First-principles data

* orthorhombic In3 Sb1 Te2 [Immm], pressure: 1 GPa: HISS+SOC near-Fermi-level density of states (DOS, window half-width ≈ 0.2 eV) 0.238 states/eV per atom
* orthorhombic NbGe2 (niobium germanide) [Fddd]: PBEsol near-Fermi-level density of states (DOS, window half-width ≈ 0.2 eV) 0.430 states/eV per atom, G_VRH 93.63 GPa, E_VRH 233.4 GPa, ν_VRH 0.246, polycrystalline longitudinal sound velocity 5.805 km s⁻¹, transverse sound velocity v_t of the polycrystalline aggregate 3.367 km s⁻¹
* YPt2Ge2 [I4/mmm]: WC near-Fermi-level density of states (DOS, window half-width ≈ 0.2 eV) 0.538 states/eV per atom
* rhombohedral Rh-Cu compound Rh2Cu3 [R-3m]: AM05+SOC near-Fermi-level density of states (DOS, window half-width ≈ 0.2 eV) 1.247 states/eV per atom, largest local magnetic moment (spin contribution) 0.676 μB, magnitude of the largest atomic orbital magnetic moment 0.094 μB
* tetragonal BaIrGe (barium iridium germanide) [P4/nmm]: HSE06 near-Fermi-level density of states (DOS, window half-width ≈ 0.2 eV) 0.563 states/eV per atom, G_VRH 19.64 GPa, E_VRH 48.47 GPa, stiffness matrix element C11 120.2 GPa, stiffness matrix element C12 27.60 GPa, stiffness matrix element C13 9.89 GPa
* cubic Gd-Fe compound GdFe2 [F-43m]: PBEsol+SOC near-Fermi-level density of states (DOS, window half-width ≈ 0.2 eV) 1.096 states/eV per atom, largest local magnetic moment (spin contribution) 6.951 μB, magnitude of the largest atomic orbital magnetic moment 0.036 μB
* PdCoO2 delafossite: HSE06 near-Fermi-level density of states (DOS, window half-width ≈ 0.2 eV) 0.076 states/eV per atom
* monoclinic VPtGe (vanadium platinum germanide) [P21/m]: r2SCAN+SOC near-Fermi-level density of states (DOS, window half-width ≈ 0.2 eV) 0.493 states/eV per atom
* rhombohedral Na3VH6 (sodium vanadium hydride) [R-3], lattice fixed to that of Na3CrH6: revTPSS near-Fermi-level density of states (DOS, window half-width ≈ 0.2 eV) 0.549 states/eV per atom, spin polarization near the Fermi level 100 %, largest local magnetic moment (spin contribution) 1.746 μB
* orthorhombic TaWAs2 (tantalum tungsten arsenide) [Imm2]: optPBE-vdW near-Fermi-level density of states (DOS, window half-width ≈ 0.2 eV) 0.387 states/eV per atom, average v_F 4.659 10⁵ m/s
* AgCu2I4 [P-42m], -1.2% biaxial strain in the (001) plane: r2SCAN+SOC (remark: doubtful: the average over energy may be far from the value at the Fermi level itself, and can even change the other way) near-Fermi-level density of states (DOS, window half-width ≈ 0.2 eV) 0.655 states/eV per atom
* tetragonal ScTiS (scandium titanium sulfide) [P4/nmm]: r²SCAN near-Fermi-level density of states (DOS, window half-width ≈ 0.2 eV) 0.515 states/eV per atom, spin polarization near the Fermi level -36.57 %, largest local magnetic moment (spin contribution) 0.632 μB, isotropically averaged Drude plasma energy 2.345 eV, unscreened plasma energy in the basal plane 2.598 eV, ħω_p,c 1.734 eV
* cubic NiAlGe (nickel aluminum germanide) [F-43m], +2.4% strain along the [110] axis, no transverse cell relaxation: PBEsol near-Fermi-level density of states (DOS, window half-width ≈ 0.2 eV) 0.349 states/eV per atom, average v_F 8.664 10⁵ m/s, strain energy 5.383 meV/atom, σ_uniaxial (tensile > 0) 4.821 GPa
* trigonal Ge1 Si1 Sn2 [P3m1], +1.5% biaxial strain in (11-20), no Poisson relaxation: HSE12s near-Fermi-level density of states (DOS, window half-width ≈ 0.2 eV) 0.148 states/eV per atom
* tetragonal Y-Ru-Zn compound Y3RuZn2 [P4/mmm]: optB88-vdW near-Fermi-level density of states (DOS, window half-width ≈ 0.2 eV) 0.857 states/eV per atom
* MgTi2W [P4/mmm]: N12 near-Fermi-level density of states (DOS, window half-width ≈ 0.2 eV) 1.087 states/eV per atom, average v_F 2.512 10⁵ m/s, G_VRH 43.59 GPa, E_VRH 114.3 GPa, stiffness matrix element C11 207.8 GPa, stiffness matrix element C12 93.70 GPa
* monoclinic Si2 Te5 [C2/m]: PBEsol (remark: doubtful: it relaxed to a cell whose proportions differ from the given one's by over 8%) near-Fermi-level density of states (DOS, window half-width ≈ 0.2 eV) 0.247 states/eV per atom
* B1 ZrN, +1.6% (110) biaxial strain: r²SCAN near-Fermi-level density of states (DOS, window half-width ≈ 0.2 eV) 0.328 states/eV per atom, average v_F 10.18 10⁵ m/s, isotropically averaged Drude plasma energy 8.651 eV, orientationally averaged ρλ figure of merit 6.991 10⁻¹⁶ Ω m², strain energy 9.136 meV/atom, mean in-plane normal stress in the tension-positive convention 7.471 GPa [measured: ZrN (Fm-3m): plasma energy = 8.07 eV (film, 295 K, Drude-Lorentz fit to published optical spectra)]
* rhombohedral Al1 Ge1 S2 [R-3m]: HSE06 near-Fermi-level density of states (DOS, window half-width ≈ 0.2 eV) 0.165 states/eV per atom, average v_F 8.432 10⁵ m/s
* rhombohedral Ti-Mg compound Ti3Mg2 [R-3m], -2.4% (0001) biaxial strain: WC near-Fermi-level density of states (DOS, window half-width ≈ 0.2 eV) 1.266 states/eV per atom, spin polarization near the Fermi level 4.18 %, largest local magnetic moment (spin contribution) 0.712 μB
* tetragonal Bi1 Br1 Cd4 S1 Te1 [I-4m2], lattice fixed to that of Ca4BiTeSBr: PBEsol near-Fermi-level density of states (DOS, window half-width ≈ 0.2 eV) 0.391 states/eV per atom
* tetragonal Ba2CuAuO4 (barium copper gold oxide) [P4/mmm], -1% (100) biaxial strain: r²SCAN near-Fermi-level density of states (DOS, window half-width ≈ 0.2 eV) 0.473 states/eV per atom, spin polarization near the Fermi level -58.49 %, largest local magnetic moment (spin contribution) 0.171 μB, mean in-plane normal stress in the tension-positive convention -1.495 GPa
* orthorhombic Zr2VB4 (zirconium vanadium boride) [Immm], +2.4% (001) biaxial strain: r²SCAN near-Fermi-level density of states (DOS, window half-width ≈ 0.2 eV) 0.481 states/eV per atom, strain energy 15.22 meV/atom, mean in-plane normal stress in the tension-positive convention 8.891 GPa
* orthorhombic Sr-Pd compound SrPd [Cmcm]: PBEsol near-Fermi-level density of states (DOS, window half-width ≈ 0.2 eV) 0.271 states/eV per atom, average v_F 3.391 10⁵ m/s, isotropically averaged Drude plasma energy 2.180 eV, orientationally averaged ρλ figure of merit 49.72 10⁻¹⁶ Ω m²
* tetragonal Sc-Zr compound ScZr2 [I4/mmm]: LDA near-Fermi-level density of states (DOS, window half-width ≈ 0.2 eV) 1.635 states/eV per atom
* AgAuSn4 [P4/mmm]: r2SCAN+SOC near-Fermi-level density of states (DOS, window half-width ≈ 0.2 eV) 0.521 states/eV per atom
* Pd3Zn2Al [Cmmm]: PBEsol near-Fermi-level density of states (DOS, window half-width ≈ 0.2 eV) 0.381 states/eV per atom
* tetragonal DyIrSi3 (dysprosium iridium silicide) [I4mm]: r²SCAN near-Fermi-level density of states (DOS, window half-width ≈ 0.2 eV) 0.603 states/eV per atom, spin polarization near the Fermi level -60.49 %, largest local magnetic moment (spin contribution) 4.753 μB [measured: ordered moment = 8.7 μB (for Dy, average moment, incommensurate modulated structure, 161Dy Mossbauer)]
* trigonal Ta2Mo3VC3 (tantalum molybdenum vanadium carbide) [P3m1]: HSE06 near-Fermi-level density of states (DOS, window half-width ≈ 0.2 eV) 0.343 states/eV per atom
* tetragonal Hf-Fe-Ga compound HfFeGa5 [P4/mmm], -3.6% uniaxial strain parallel to [100]: AM05 near-Fermi-level density of states (DOS, window half-width ≈ 0.2 eV) 0.345 states/eV per atom
* Hf2PbC MAX phase: SOGGA near-Fermi-level density of states (DOS, window half-width ≈ 0.2 eV) 0.382 states/eV per atom
* monoclinic In-Pb-Bi compound In2PbBi2 [C2/m]: mBEEF (remark: doubtful) near-Fermi-level density of states (DOS, window half-width ≈ 0.2 eV) 0.361 states/eV per atom